DFT results

crystal, space group, case, theory, remark, volume [Å³ per atom], lab value
AgPd, P-6m2, -, revPBE, -, 17.0, -
HfO8SnZr2, P-4m2, -, DFT-PBEsol, -, 11.2, -
BaCaZr2O6, P4/mmm, at 12 GPa, rigid-ion Morse (force field), -, 13.6, -
AgIn2, Fm-3m, -, AM05, -, 23.8, AgIn2 (I4/mcm): volume 22.17 Å³/atom (diffraction)
MoNbSe8W2, Pmm2, -, GFN1-xTB (tight binding), -, 18.7, -
O3W, Pm-3m, -, LAK, -, 13.9, O3W (P21/c): volume 13.22 Å³/atom (diffraction)
MoP4Ta2W, Pmm2, uniaxial strain ε = +1% along [100], DFT-PBEsol, -, 14.9, -
Au5Sn, R32, -, MACE-MPA-0 (machine-learned potential), -, 19.0, volume 17.88 Å³/atom (diffraction)
O6Pb2SnTi, R3m, -, MACE-MPA-0 (machine-learned potential), -, 13.5, -
AsMn3Ni, P4/mmm, -, DFT-PBEsol, not the ground state, 16.8, -
PtReSe4, P3m1, -, rev-vdW-DF2, -, 21.6, -
ordered Sn0.0625Si0.4375Ge0.5, P-4m2, at p = 4 GPa, DFT-PBEsol, -, 21.0, -